Computed values

When Mo2PtRh (space group Pmmm, no. 47) is calculated with r²SCAN, the electron-phonon coupling constant λ is 0.690 and the electrons' mean free path at 300 K is 6.551 nm.
When CsRbPdH4 (space group Pmmm) is calculated with HSE, the computed smallest direct gap is 2.908 eV.
When ordered SrGa1.5Al0.5 (space group P-6m2, no. 187) is calculated with MACE-MPA-0 (machine-learned potential), the volume is 26.4 Å³/atom.
We ran r²SCAN+D3(BJ)-ATM on CsF3LiNa (space group I4mm, no. 107) and found that its highest zone-centre vibration of the computed cell is 492.0 cm⁻¹.
We ran r²SCAN on LiRbSe2Zn (space group I-4m2, no. 119) and found that its electron effective mass is 0.22 m_e.
When BeCd3N2O (space group P4/mmm, no. 123) is calculated with r²SCAN, the formation energy is -0.31 eV/atom.
When BeCaN4Si2 (space group I-4, no. 82) is calculated with r²SCAN, the electron effective mass is 0.78 m_e.
We ran MACE-MPA-0 (machine-learned potential) on Rb4AuCl3 (space group Cmmm) and found that its bulk modulus is 15 GPa.
When Al2AsGaP2 (space group P3m1, no. 156) (+2% strain along [11-20], no Poisson relaxation) is calculated with GFN1-xTB (tight binding), the energy relative to the unstrained cell is 3.047 meV/atom and the uniaxial stress, positive in tension is 2.199 GPa.
We ran r²SCAN+rVV10 on Mg2Cd3SeTe4 (space group R3m) (+0.8% biaxial strain in the (10-10) plane) and found that its computed smallest direct gap is 1.012 eV.
We ran GGA-PBEsol on ordered Mg0.5Cd0.25Hg0.25S0.5Se0.5 (space group Pmm2, no. 25) (+3% equibiaxial strain in (010)) and found that its lowest optical phonon at the zone centre (negative if imaginary) is 29.64 cm⁻¹.
We ran GGA-PBEsol on AsB4PSb2 (space group I-42m, no. 121) and found that its bulk modulus is 126 GPa.
We ran LAK on BaMnO6W (space group P312, no. 149) (+2% strain along [11-20], no Poisson relaxation) and found that its magnetic moment is 0.33 μB/atom.
When AgCuIn2Te4 (space group I-42m, no. 121) (-1% equibiaxial strain in (001)) is calculated with r²SCAN, the lowest optical phonon at the zone centre (negative if imaginary) is 36.82 cm⁻¹.
We ran rVV10 on BrCl2I (space group P-1, no. 2) (at a pressure of 8 GPa) (remark: without LO-TO splitting) and found that its highest zone-center phonon is 308 cm-1.
In experiments on ZnSe (zincblende, F-43m), the density is 5.27 g/cm³. We ran r²SCAN on ZnSe (zinc monoselenide) (space group P6_3mc, no. 186) and found that its density is 5.271 g/cm³, its mean distance to the nearest neighbour is 2.453 Å, its lattice constant a is 4.005 Å, its lattice constant c is 32.74 Å and its mean distance from the Se site to its 4 nearest neighbours is 2.453 Å.
When CrCuTa2 (space group Fm-3m, no. 225) is calculated with HSE, the lowest optical phonon at the zone centre (negative if imaginary) is 148.2 cm⁻¹.
When VZnSe2 (space group P-4m2) is calculated with DFT-LDA, the density of states within about 0.4 eV of the Fermi level is 0.754 states/eV per atom and the largest spin moment on one atom is 2.344 μB.
When Mn4Al3Si (space group P4/mmm) (+2.25% biaxial strain in the (001) plane) is calculated with DFT-LDA, the computed band gap is 0.00 eV.
When Fr5CuO2Po (space group P4/mmm) (+1.5% uniaxial strain along [110], other dimensions held) is calculated with r²SCAN, the computed band gap is 0.37 eV.
We ran CAM-B3LYP on AgAuBa2O4 (space group C2/m, no. 12) (in the Sr2AgAuO4 lattice) and found that its computed smallest direct gap is 6.163 eV.
We ran HSE06+D3 on F3H2P (space group Cmcm, no. 63) (at a pressure of 2 GPa) and found that its volume is 10.4 Å³/atom.
Measurements on unstrained ZnV2O6 (C2/m) find a smallest direct gap of 2.6 eV (powder, diffuse reflectance). We ran B3LYP on ZnV2O6 (zinc metavanadate) (space group C2, no. 5) (under biaxial strain of +1.5% in the (100) plane, other dimensions fixed) and found that its computed smallest direct gap is 4.439 eV.
We ran GGA-PBEsol on MgIn2SnO6 (space group R3) (+0.5% uniaxial strain along [1-100]) and found that its volume is 12.0 Å³/atom.
Experiment gives N2 (Pa-3) a highest zone-centre phonon of 2328 cm⁻¹ (Raman). We ran HSE06+D3 on gamma-elemental nitrogen (remark: without LO-TO splitting) and found that its highest zone-center phonon is 2554 cm-1.
When O6Se2Si (space group P2_1/c, no. 14) is calculated with HSE, the computed band gap is 6.23 eV.
We ran r²SCAN on Cd4Mg2SSeTe4 (space group Cm, no. 8) and found that its formation energy is -0.82 eV/atom.
When NiV2 (space group Fmmm, no. 69) (-1% equibiaxial strain in (010)) is calculated with DFT-LDA, the computed band gap is 0.00 eV.
We ran CHGNet 0.3.0 (machine-learned potential) on Ca2CuO3 (dicalcium cuprate) (space group Immm, no. 71) (-2% equibiaxial strain in (100)) and found that its energy relative to the unstrained cell is 8.858 meV/atom and its mean in-plane stress, positive in tension is -5.642 GPa.
As measured, unstrained BBe2F2KO3 (R32) has an optical gap of 8.43 eV (UV absorption edge). When BBe2F2KO3 (space group R32, no. 155) (-1.5% equibiaxial strain in (10-10)) is calculated with MN12-SX, the computed smallest direct gap is 7.795 eV.
We ran vdW-DF-cx on VZn3 (space group P63/mmc) (remark: doubtful: it includes the strain energy of another functional's geometry) and found that its formation energy is -0.01 eV/atom.
When NiWSe4 (space group P2/c) is calculated with GGA-PBEsol (remark: without LO-TO splitting), the highest zone-center phonon is 264 cm-1.